Calculated properties

formula & space group & system & method & remark & volume [Å³/atom] & experiment \\
\hline
tetragonal NiIrMn₆N₂ & P4/mmm & under 10 GPa & DFT-r2SCAN & - & 9.8 & - \\
orthorhombic FeOF & Pmn2₁ & - & DFT-PBEsol & - & 10.7 & - \\
tetragonal ordered In₀.₅Al₀.₅P & P4̄m2 & - & PET-OMAD-S (machine-learned potential) & - & 22.8 & - \\
tetragonal ordered ZnSe₀.₅Te₀.₅ & P4̄m2 & - & DFT-PBEsol & - & 25.1 & - \\
trigonal WTaSi₂C₄ & P3m1 & -0.8% (0001) biaxial strain & PET-OMat-S (machine-learned potential) & - & 11.9 & - \\
TaW2 & I4/mmm & - & MACE-MPA-0 (machine-learned potential) & - & 16.7 & - \\
trigonal ordered PbGe₀.₅Sn₀.₅ & P3m1 & - & PET-MAD-S 1.6 (machine-learned potential) & - & 35.3 & - \\
monoclinic InCuCl₄ & P2/m & under 8 GPa & PET-OMAD-S+D3(BJ) (machine-learned potential) & - & 17.9 & - \\
CuAu-I-type GaAs₀.₅Sb₀.₅ & - & - & DFT-r2SCAN & - & 25.8 & - \\
orthorhombic Hf₂BiKO₆ & Pmm2 & under 5 GPa & DFT-PBEsol & - & 13.6 & - \\
orthorhombic TiSO₅ & Pnma & +1.6% (100) biaxial strain & DFT-PBE & - & 14.4 & unstrained TiSO5 (Pnma): volume = 12.95 Å³/atom (298 K, diffraction) \\
tetragonal FeBiO₃ & P4mm & - & CHGNet 0.3.0 (machine-learned potential) & not the ground state & 13.9 & FeBiO3 (R3c): volume = 12.47 Å³/atom (295 K, diffraction) \\